[DFT-r2SCAN] hexagonal Cr3GeC2 [P63/mmc]: mean atomic volume = 10.9 Å3/atom
[r2SCAN+rVV10] CsIn5Te8 [C2/m]: mean atomic volume = 34.8 Å3/atom
[r2SCAN+rVV10] rhombohedral NaAmSe2 [R-3m]: mean atomic volume = 26.2 Å3/atom
[DFT-r2SCAN] Ta [P-421m]: mean atomic volume = 18.4 Å3/atom; vs observed: volume 18.34 Å³/atom (diffraction)
[r2SCAN+rVV10] orthorhombic RbPbPS4 [P212121]: mean atomic volume = 26.5 Å3/atom; vs observed: volume 26.44 Å³/atom (153 K, diffraction)
[DFT-r2SCAN] monoclinic HfZr4N [C2/c]: mean atomic volume = 19.9 Å3/atom
[DFT-r2SCAN] V2Cr2Al [R-3m]: mean atomic volume = 13.5 Å3/atom
[DFT-r2SCAN] orthorhombic CaYCu2 [Amm2]: mean atomic volume = 22.4 Å3/atom
[DFT-r2SCAN] tetragonal Zr5Ga2Bi [I4/mcm]: mean atomic volume = 21.3 Å3/atom
[r2SCAN+U] tetragonal BaFe4Sb2O12 [I4/m]: mean atomic volume = 12.5 Å3/atom
[r2SCAN+rVV10] monoclinic Cu2Sb [C2/m]: mean atomic volume = 16.8 Å3/atom; vs observed: Cu2Sb (P4/nmm): volume 16.28 Å³/atom (diffraction)
[r2SCAN+rVV10] monoclinic C22H13F [P21]: mean atomic volume = 9.2 Å3/atom